{"compound": "layered hexagonal AlN with Ge donors on 12.5% of the cation sublattice and compensating metal-site vacancies on 4.17% of it, flat layers imposed", "system": "stress-free, one quasi-random Al40Ge6N48 cell", "method": "r²SCAN+rVV10", "remark": "not checked against measurements", "a-axis length [Å]": 3.287, "lattice constant c [Å]": 4.185}
{"compound": "Zn-doped, O-deficient anatase TiO2 (2 Zn_Ti + 2 V_O in 8 f.u.)", "system": "lowest arrangement found, stress-free, space group P21, the ideal anatase cell's axes a ≤ b", "method": "DFT (LDA)", "remark": "not checked against measurements; the anatase cell is probably only metastable; the anatase cell is partly reconstructed", "unit-cell dimension a [Å]": 3.420, "length of lattice vector b [Å]": 3.688, "lattice parameter c [Å]": 9.972, "V_cell/Z [Å³]": 31.45, "largest departure of a unit-cell angle from 90° [°]": 0.7}
{"compound": "wurtzite-type Al0.67Sc0.33N with boron substituted on 16.7% of the cation sites", "system": "(0001) film at +2% biaxial strain, one quasi-random Al24Sc16B8N48 cell", "method": "DFT-PBEsol", "remark": "not checked against measurements", "a-axis length [Å]": 3.287, "lattice constant c [Å]": 4.714}
{"compound": "Pca2_1 Hf0.5Zr0.5O2:(Al,Sc) with 3.12% Al and 3.12% Sc on the cation sublattice and 1.56% charge-compensating V_O on the O sublattice", "system": "stress-free, one quasi-random Hf15Zr15AlScO63 cell", "method": "DFT-HSE06", "remark": "not checked against measurements", "a-axis length [Å]": 5.257, "unit-cell dimension along the b axis [Å]": 5.042, "lattice constant c [Å]": 5.078}
{"compound": "Si,C-codoped wurtzite AlN with 4.17% of the cation sites occupied by Si and 4.17% of the anion sites by C", "system": "stress-free, one quasi-random Al46Si2C2N46 cell", "method": "DFT-HSE06", "remark": "not checked against measurements", "a-axis length [Å]": 3.105, "lattice constant c [Å]": 4.969}
{"compound": "moncheite (platinum ditelluride)", "method": "DFT-PBEsol", "remark": "without dispersion, so weakly bound layers or chains may lie too far apart", "unit cell dimension a [Å]": 4.044, "lattice parameter c [Å]": 5.141, "expt.": "a = 4.01, c = 5.201 Å (CdI2 type)"}
{"compound": "SrCu2Ga", "space_group": "#166", "method": "RPBE", "unit cell dimension a [Å]": 4.3442, "lattice parameter c [Å]": 16.3165, "expt.": "a = 4.271, c = 15.925 Å (diffraction)"}
{"compound": "layered hexagonal GaN alloyed with Zn and Ta (16.7% and 8.33% of the cation sublattice, respectively), flat layers imposed", "system": "stress-free, one quasi-random Ga36Zn8Ta4N48 cell", "method": "DFT (LDA)", "remark": "not checked against measurements", "a-axis length [Å]": 3.321, "lattice constant c [Å]": 4.630}
{"compound": "Ta5N6", "space_group": "P63/mcm", "method": "DFT-r2SCAN", "unit cell dimension a [Å]": 5.186, "lattice parameter c [Å]": 10.420, "expt.": "a = 5.176, c = 10.353 Å (diffraction)"}
{"compound": "layered hexagonal AlN alloyed with Zn and Si (8.33% and 8.33% of the cation sublattice, respectively), flat layers imposed", "system": "clamped to the wurtzite phase's (0001) plane at -1% biaxial strain, one quasi-random Al40Zn4Si4N48 cell", "method": "r²SCAN+rVV10", "remark": "not checked against measurements", "a-axis length [Å]": 3.070, "lattice constant c [Å]": 4.545}
{"compound": "BaHg", "space_group": "#221", "method": "DFT-PBEsol", "unit cell dimension a [Å]": 4.090, "expt.": "a = 4.133 Å (CsCl type)"}
{"compound": "polar orthorhombic (Pca21) HfO2 with Lu on 3.12% of the cation sites and Ta on 3.12% of the cation sites", "system": "stress-free, one quasi-random Hf30LuTaO64 cell", "method": "r²SCAN+rVV10", "remark": "not checked against measurements", "a-axis length [Å]": 5.233, "unit-cell dimension along the b axis [Å]": 5.021, "lattice constant c [Å]": 5.046}
{"compound": "Li-substituted wurtzite Zn0.67Mg0.33O, 4.17% on cation sites, with 2.08% of O sites vacant to compensate", "system": "stress-free, one quasi-random Zn30Mg16Li2O47 cell", "method": "DFT-PBEsol", "remark": "not checked against measurements", "a-axis length [Å]": 3.253, "lattice constant c [Å]": 5.169}
{"compound": "anatase TiO2 with 1 Nd for Ti and 1 interstitial H in 8 formula units", "system": "lowest arrangement found, stress-free, space group P1, the ideal anatase cell's axes a ≤ b", "method": "r²SCAN+rVV10", "remark": "not checked against measurements", "unit-cell dimension a [Å]": 3.747, "length of lattice vector b [Å]": 3.748, "lattice parameter c [Å]": 10.395, "V_cell/Z [Å³]": 36.47, "largest departure of a unit-cell angle from 90° [°]": 2.0}
{"compound": "wurtzite AlN with Ca on 8.33% of the cation sites and Ti on 8.33% of the cation sites", "system": "stress-free, one quasi-random Al40Ca4Ti4N48 cell", "method": "r²SCAN+rVV10", "remark": "not checked against measurements", "a-axis length [Å]": 3.180, "lattice constant c [Å]": 5.020}
{"compound": "ZB GaN containing 12.5% strontium and 12.5% titanium (cation basis)", "system": "stress-free, one quasi-random Ga36Sr6Ti6N48 cell", "method": "r²SCAN+rVV10", "remark": "not checked against measurements", "a-axis length [Å]": 4.627}
{"compound": "Pt2Mo-type VNi2", "space_group": "Immm", "method": "DFT-r2SCAN", "unit cell dimension a [Å]": 2.502, "length of lattice vector b [Å]": 3.5327, "lattice parameter c [Å]": 7.534, "expt.": "a = 2.559, b = 3.549, c = 7.641 Å (diffraction, on the paper's own axes)"}
{"compound": "wurtzite-type Ga0.75Sc0.25N with lanthanum substituted on 16.7% of the cation sites", "system": "stress-free, one quasi-random Ga28Sc12La8N48 cell", "method": "r²SCAN+rVV10", "remark": "not checked against measurements", "a-axis length [Å]": 3.411, "lattice constant c [Å]": 5.321}
{"compound": "RP-type layered perovskite Ba2TiO4", "system": "stress-free, space group Cmcm, the ideal Ruddlesden-Popper cell's axes a ≤ b", "method": "r²SCAN+rVV10", "remark": "functionals give different space groups", "unit-cell dimension a [Å]": 4.000, "length of lattice vector b [Å]": 4.000, "lattice parameter c [Å]": 13.275, "V_cell/Z [Å³]": 106.21}
{"compound": "polar orthorhombic (Pca21) ZrO2 with Ga on 12.5% of the cation sites and Ta on 12.5% of the cation sites", "system": "stress-free, one quasi-random Zr24Ga4Ta4O64 cell", "method": "DFT-PBEsol", "remark": "not checked against measurements", "a-axis length [Å]": 5.272, "unit-cell dimension along the b axis [Å]": 4.995, "lattice constant c [Å]": 5.032}
{"compound": "wurtzite-type AlN with indium substituted on 16.7% of the cation sites", "system": "(0001) film at -1% biaxial strain, one quasi-random Al40In8N48 cell", "method": "DFT (LDA)", "remark": "not checked against measurements", "a-axis length [Å]": 3.122, "lattice constant c [Å]": 5.104}
{"compound": "hafnium-doped wurtzite GaN (6.25% of the cation sites) with 2.08% compensating cation vacancies", "system": "stress-free, one quasi-random Ga44Hf3N48 cell", "method": "DFT (LDA)", "remark": "not checked against measurements", "a-axis length [Å]": 3.180, "lattice constant c [Å]": 5.154}
{"compound": "polar orthorhombic (Pca21) Hf0.5Zr0.5O2 with Y on 6.25% of the cation sites, Ce on 3.12% of the cation sites and compensating vacancies on 1.56% of the O sites", "system": "stress-free, one quasi-random Zr15Hf14Y2CeO63 cell", "method": "DFT-r2SCAN", "a-axis length [Å]": 5.284, "unit-cell dimension along the b axis [Å]": 5.080, "lattice constant c [Å]": 5.119}
{"compound": "wurtzite-type GaN with ytterbium substituted on 25% of the cation sites", "system": "stress-free, one quasi-random Ga36Yb12N48 cell", "method": "DFT-r2SCAN", "remark": "not checked against measurements", "a-axis length [Å]": 3.328, "lattice constant c [Å]": 5.261}
{"compound": "polar orthorhombic (Pca21) Hf0.5Zr0.5O2 with Gd on 12.5% of the cation sites, Ce on 6.25% of the cation sites and compensating vacancies on 3.12% of the O sites", "system": "stress-free, one quasi-random Hf13Zr13Gd4Ce2O62 cell", "method": "r²SCAN+rVV10", "remark": "not checked against measurements; the polar phase is strongly distorted; a more distorted form of the stress-free polar phase is lower", "a-axis length [Å]": 5.247, "unit-cell dimension along the b axis [Å]": 5.136, "lattice constant c [Å]": 5.152}
{"compound": "Hf0.5Zr0.5O2 (polar orthorhombic Pca2₁) doped with Sr on 6.25% of the cation sublattice and charge-balanced by vacancies on 3.12% of O sites", "system": "(111) film at +2% biaxial strain, one quasi-random Hf15Zr15Sr2O62 cell", "method": "DFT-PBEsol", "remark": "not checked against measurements; the polar phase is strongly distorted; the atoms moved further after the cell was relaxed, which leaves some stress", "a-axis length [Å]": 5.296, "unit-cell dimension along the b axis [Å]": 5.085, "lattice constant c [Å]": 5.139}
{"compound": "layered hexagonal GaN alloyed with Mg and Zr (4.17% and 4.17% of the cation sublattice, respectively), flat layers imposed", "system": "stress-free, one quasi-random Ga44Mg2Zr2N48 cell", "method": "DFT (LDA)", "remark": "not checked against measurements", "a-axis length [Å]": 3.309, "lattice constant c [Å]": 4.646}
{"compound": "NaHg2", "space_group": "#191", "method": "DFT-PBEsol", "remark": "the lattice has imaginary phonons at 295 K in one or more functionals", "unit cell dimension a [Å]": 5.045, "lattice parameter c [Å]": 3.174, "expt.": "a = 5.029, c = 3.23 Å (modified AlB2 type)"}
{"compound": "GaN in the flat-layer P6_3/mmc-type hexagonal structure (planarity imposed), 16.7% of cation sites occupied by Gd", "system": "stress-free, one quasi-random Ga40Gd8N48 cell", "method": "DFT-r2SCAN", "remark": "not checked against measurements", "a-axis length [Å]": 3.424, "lattice constant c [Å]": 4.854}
{"compound": "wurtzite Al0.67Sc0.33N with Ca on 12.5% of the cation sites and compensating vacancies on 4.17% of the N sites", "system": "stress-free, one quasi-random Al26Sc16Ca6N46 cell", "method": "r²SCAN+rVV10", "remark": "not checked against measurements", "a-axis length [Å]": 3.383, "lattice constant c [Å]": 4.900}
{"compound": "wurtzite-type GaN with boron substituted on 8.33% of the cation sites", "system": "(0001) film at -2% biaxial strain, one quasi-random Ga44B4N48 cell", "method": "r²SCAN+rVV10", "remark": "not checked against measurements", "a-axis length [Å]": 3.063, "lattice constant c [Å]": 5.144}
{"compound": "rock salt-type GaN:Ca,Zr (4.17% Ca, 4.17% Zr, relative to all cations)", "system": "stress-free, one quasi-random Ga44Ca2Zr2N48 cell", "method": "DFT-PBEsol", "remark": "not checked against measurements", "a-axis length [Å]": 4.270}